First-principles data

## lanthanum diiodide in I4/mmm, no. 139
r²SCAN results
volume per atom: 38.3 Å³/atom
experiment: volume 35.81 Å³/atom (diffraction)

## HfTi₂O₆ in P321, no. 150, spin polarization neglected
r²SCAN+rVV10 results
volume per atom: 10.8 Å³/atom